* LaPt2GeSn (No. 25): PET-MAD-S 1.6 (machine-learned potential) formation enthalpy -1.0 eV/atom
* CaZrO3 (No. 99): DFT (r2SCAN) ρ 4.194 g cm⁻³, mean nearest-neighbour (NN) spacing 2.099 Å, cell parameter a 4.054 Å, lattice constant c 4.319 Å, average distance from the Ca site to its 4 nearest neighbors 2.426 Å [lab value: CaZrO3 (perovskite type, Pnma): density 4.621 g/cm³ (X-ray cell volume)]
* rutile-type WO2: DFT (PBE) average volume per atom 11 Å3/atom [lab value: WO2 (P21/c): volume 11.09 Å³/atom (diffraction)]
* NbW6 (No. 69): DFT (PBEsol) d_max from W to its first coordination shell 3.215 Å
* KNaTa2S6 (P4/mmm): DFT (r2SCAN) average volume per atom 22 Å3/atom
* RuCoNi2 (No. 9), -2.4% uniaxial strain along [100]: SevenNet-l3i5 (machine-learned potential) E(ε) − E(0) 5.637 meV/atom, σ_uniaxial (tensile > 0) -6.785 GPa
* Dy5Eu3CoGa3 (No. 186): PBE+U cell parameter a 10.25 Å, lattice constant c 7.083 Å
* LiOsO3 (No. 167), +0.75% biaxial strain in the (0001) plane: DFT (PBEsol) computed VBM–CBM gap 0.0 eV
* ScAl2P2As (No. 187): DFT (LDA) (remark: doubtful: it includes the strain energy of another functional's geometry) formation enthalpy -0.4 eV/atom
* ordered Sc0.75In0.25N (No. 12): DFT (r2SCAN) hole eff. mass (directional harmonic avg.) 0.608 m0
* α-PbF2 (Pnma), +2.4% biaxial strain in the (001) plane: DFT (PBEsol) static relative permittivity 48 [lab value: unstrained PbF2 (phase not stated): static permittivity 26.3 (298 K)]
* Mn3Al (No. 139): optB86b-vdW computed VBM–CBM gap 0.0 eV